formula  space group  case  theory  formation enthalpy [eV atom⁻¹]  lab value
SrMnGa2O6  C2/c  -  r²SCAN+U  -2.34  -
CsK6NaGe6Si2  Pa-3  -  HSEsol  -0.18  -
Mn4Fe3S7  No. 59  -  PBEsol  -0.54  -
Sr3RuSb3  No. 1  -  r²SCAN+rVV10  -0.93  -
NiAuTe  No. 1  -  r²SCAN+rVV10  -0.09  -
Ni2Cr2Se5  No. 12  -  r²SCAN+rVV10  -0.61  -
RuAu3P3  No. 6  -  r²SCAN+rVV10  -0.27  -
NaCl-type ThN  -  -  r2SCAN  -1.73  formation enthalpy -93.5 kcal/mol (single crystal, 298 K)
KFeSiO4  P63  -  r²SCAN+U  -2.43  -
CsCr2OsO6  No. 63  -  r²SCAN+U  -1.94  -
Ta5Re2Os8Al5  I4/mmm  -  r2SCAN  -0.58  -
ScGa3O3  No. 12  -  r2SCAN  -2.03  -
ScSnSbS5  No. 12  -  r²SCAN+rVV10  -0.94  -
MnFe3Al8  P4/mmm  -  r2SCAN  -0.23  -
Ruddlesden-Popper Ca2MnO4  No. 142  -  r²SCAN+U  -2.78  -
BaTi3Ga5  No. 194  -  r2SCAN  -0.22  -
Bi4Co2O9  No. 1  -  r2SCAN  -1.18  -
AgZn2AlTe4  No. 121  -  r²SCAN+rVV10  -0.46  -
LaGaO2  No. 4  no spin  r2SCAN  -2.62  -
Cs2KNiF6  I4/mmm  -  r²SCAN+U  -2.67  -
La3InO6  No. 36  -  r2SCAN  -3.22  -
Al4GeC2  No. 12  -  r2SCAN  0.03  -
CuGeP  No. 9  -  r²SCAN+rVV10  0.01  -
Mn5NiSi6  P3  -  r2SCAN  -0.34  -
SrGaS3  No. 61  -  r2SCAN  -1.43  -
Ti2MoAs5  No. 187  -  r²SCAN+rVV10  -0.48  -
Na4TcSe5  No. 2  no spin  r2SCAN  -0.79  -
Ca2PdZrO6  No. 51  -  r2SCAN  -2.60  -
corundum-type Ga2O3  -  no spin  r²SCAN+rVV10  -2.14  Ga2O3 (monoclinic, C2/m): formation enthalpy -2.2576 eV/atom (298 K)
Sb2B4O8(C2O4)  P21/c  -  r²SCAN+rVV10  -1.89  -
Ca6Pt3Ge5P10  No. 2  -  r2SCAN  -0.84  -
tetragonal BaTiO3  P4mm  -  r²SCANh  -3.43  formation enthalpy -1660 kJ/mol (298 K, Barin's thermochemical tables)